## monoclinic zirconium(IV) oxide
RPBE results
c33: 254 GPa
c44: 61.0 GPa
c66: 104 GPa

## half-Heusler hafnium nickel stannide
optB88-vdW results
c33: 241 GPa
c44: 72.5 GPa
c66: 72.5 GPa

## calcite-type magnesium carbonate
optB86b-vdW results
c33: 150 GPa
c44: 56.2 GPa
c66: 91.5 GPa
observed: C33 156 GPa (magnesite, 298 K), C44 59.7 GPa (Brillouin spectroscopy), C66 93 GPa (Brillouin scattering)

## AlC₃Ta₄ (#194)
vdW-DF2 results
c33: 332 GPa
c44: 151 GPa
c66: 127 GPa

## chalcopyrite zinc germanium diarsenide (#122)
r2SCAN meta-GGA results
c33: 110 GPa
c44: 57.1 GPa
c66: 55.9 GPa

## CsCl-type CoTi
vdW-DF-cx results
c33: 250 GPa
c44: 65.6 GPa
c66: 65.6 GPa
observed: C44 68 GPa (rectangular parallelepiped resonance)

## B27 iron monoboride
B3LYP results
c33: 254 GPa
c44: 114 GPa
c66: 108 GPa

## tetraberyllium boride (Be₄B) (#129)
r2SCAN+rVV10 results
c33: 326 GPa
c44: 183 GPa
c66: 117 GPa